Calculated properties

When CdZn2HgSe3Te in No. 9 is calculated with DFT-r2SCAN, the volume is 27.3 Å³ per atom.
When AgBC4N4 in No. 215 (under 3 GPa pressure) is calculated with DFT-HSE06, the computed band gap is 5.89 eV.
We ran DFT-HSE06 on Au8In2SnPbSb4 in Cmmm and found that its formation energy is -0.03 eV per atom.
We ran v2-sregTM on NbMnAs in No. 189 (remark: not the ground state) and found that its computed band gap is 0.00 eV.
We ran GW (G0W0@PBE) on zinc-blende AlAs and found that its computed smallest direct gap is 2.706 eV. In experiments on it, the smallest direct gap is 3.02 eV (at room temperature).
When Cd2Zn2TeS3 in No. 8 is calculated with DFT-HSE06, the formation energy is -0.75 eV per atom.
We ran BLYP on Pd5Ga in Pmmn and found that its density of states within about 0.4 eV of the Fermi level is 0.893 states/eV per atom.
When Lu2Cu2S5 in No. 84 is calculated with DFT-HSE06, the computed band gap is 0.00 eV.
We ran DFT-PBEsol on TaNbO5 in No. 26 and found that its computed band gap is 2.68 eV.
When BaSrZr2As4O16 in No. 12 (+3.6% shear deformation between [010] and [001]) is calculated with HLE17, the computed band gap is 3.81 eV.
When FePdNi in C2/m is calculated with EAM (force field) (remark: doubtful: it relaxed to a cell whose proportions differ from the given one's by over 8%), the volume is 12.6 Å³ per atom.
When RbMgBiCl6 in No. 149 is calculated with DFT (LDA), the hole mass (harmonic mean over directions) is 3.471 m_e.
When Zn4HgSeTe4 in No. 1 (biaxially strained by +0.8% in the (001) plane) is calculated with DFT-HSE06, the computed band gap is 1.52 eV.
We ran evGW0@r²SCAN on Cs2Hg2Br2I3Cl in Pm (+1.6% uniaxial strain along [001]) (remark: doubtful: the cell may not be fully relaxed) and found that its computed smallest direct gap is 4.294 eV.
When Nb6MnMg in Pm-3 is calculated with DFT-r2SCAN, the bulk modulus is 169 GPa.
When Ru4RhNi in No. 156 is calculated with BEEF-vdW, the density of states within about 0.2 eV of the Fermi level is 1.130 states/eV per atom.
We ran MACE-MPA-0 (machine-learned potential) on Pb5S2SeTe2 in No. 107 (biaxially strained by +2% in the (110) plane) and found that its volume is 32.8 Å³ per atom.
We ran HSE06+D3(BJ) on C4H5N2O3P in No. 14 (under 4 GPa pressure) and found that its mean electron effective mass is 1.92 electron masses.
We ran MACE-MPA-0 (machine-learned potential) on Ga2Al4Sb3As3 in No. 8 and found that its bulk modulus is 56 GPa.
We ran DFT-r2SCAN on Cs3AgGe4 in No. 59 and found that its formation energy is -0.27 eV per atom.
When MnCoPd2Ni2 in P2/m (-0.75% uniaxial strain along [010]) is calculated with DFT-PBEsol, the density of states within about 0.2 eV of the Fermi level is 1.103 states/eV per atom, the spin polarisation near the Fermi level is -27.52 %, the largest spin moment on one atom is 3.210 μB, the energy relative to the unstrained cell is 0.435 meV/atom and the uniaxial stress, positive in tension is -1.539 GPa.
We ran DFT-r2SCAN on HgSnSe in No. 129 and found that its reflectance at 589 nm is 56.35 %, its refractive index at 193 nm is 0.775 and its extinction coefficient at 193 nm is 1.569.
When W2Nb3Ni in Pmmm is calculated with DFT-HSE06, the volume is 16.2 Å³ per atom.
We ran DFT-r2SCAN on Na2UO4 in No. 65 and found that its computed smallest direct gap is 2.284 eV.